LaRh3B2 in P6/mmm
functional: r2SCAN
cell volume per atom: 14 Å³ per atom
lab value: volume 13.63 Å³/atom (diffraction)

dicalcium stannate (Ca2SnO4) in Pbam
functional: PBEsol
cell volume per atom: 13 Å³ per atom
lab value: volume 13.02 Å³/atom (diffraction)

TaWN2 in P-6m2
functional: PET-OMat-S (machine-learned potential)
cell volume per atom: 11 Å³ per atom

Sc2InN3 in P4/mmm
functional: MACE-MPA-0+D3(BJ) (machine-learned potential)
cell volume per atom: 12 Å³ per atom

InAlP2 in Pmc2_1
functional: rVV10
cell volume per atom: 24 Å³ per atom

TiMg in Pm-3m
functional: r2SCAN
cell volume per atom: 19 Å³ per atom

Bi5SbTe9 in Cm
functional: PET-OMat-S+D3(BJ) (machine-learned potential)
cell volume per atom: 34 Å³ per atom

LiAg in R-3m
functional: PBE
cell volume per atom: 17 Å³ per atom
lab value: LiAg (Pm-3m): volume 15.90 Å³/atom (diffraction)